DFT results

When monoclinic Au₄Ni₂Li₃ in C2/m is calculated with DFT-HSE06, the volume is 14 Å³ per atom.
Experimentally, GdPd3B (Pm-3m) has a volume of 14.25 Å³/atom (diffraction). We ran DFT-PBEsol on cubic GdPd₃B in Pm3̄m (remark: doubtful) and found that its volume is 16 Å³ per atom.
We ran DFT-PBEsol on rhombohedral Sc₃FeS₆ in R3̄ and found that its elastic constant C13 is 73.35 GPa, its elastic constant C33 is 133.7 GPa, its elastic constant C44 is 27.35 GPa, its largest spin moment on one atom is 1.101 μB, its Poisson's ratio (Hill average) is 0.359 and its longitudinal speed of sound in a polycrystal is 5.842 km/s.
We ran DFT-PBEsol on LuAgS2 in I41md (at 1.5 GPa) and found that its mean electron effective mass is 0.24 electron masses.
When orthorhombic tantalum(V) nitride (uniaxial strain ε = +3% along [001]) is calculated with GLLB-SC, the mean electron effective mass is 0.53 electron masses.
When InMnGaCl6 in P312 (spins alternating (10-11) planes) is calculated with DFT-HSE06, the calculated band gap is 3.0 eV.
We ran r2SCAN+rVV10 on monoclinic SnTiSe₄ in C2/m and found that its mean distance from the Sn site to its 6 nearest neighbours is 2.699 Å.
When CsCl-type neptunium monoselenide is calculated with DFT (LDA), the net magnetic moment is 2.2 μB per atom.